DFT results

r2SCANh predicts that monoclinic Li<sub>2</sub>In<sub>2</sub>GeS<sub>6</sub> (Cc, monoclinic) has a unit-cell edge length a of 12.273 Å, a lattice parameter b of 7.153 Å, a c-axis lattice parameter of 12.222 Å and a beta of 110.05 degrees. As measured, Li2In2GeS6 (Cc) has a = 12.165, b = 7.084, c = 12.131 Å (single crystal, 296 K, single-crystal diffraction, on the paper's own axes). r2SCAN+rVV10 gives trigonal (NH<sub>4</sub>)<sub>6</sub>Sb<sub>4</sub>(SO<sub>4</sub>)<sub>3</sub>F<sub>12</sub> (P3, trigonal) a unit-cell edge length a of 16.797 Å and a c-axis lattice parameter of 7.415 Å. Experiment gives (NH4)6Sb4(SO4)3F12 (P3) a = 17.104, c = 7.543 Å (trigonal, single crystal, 298 K, X-ray diffraction).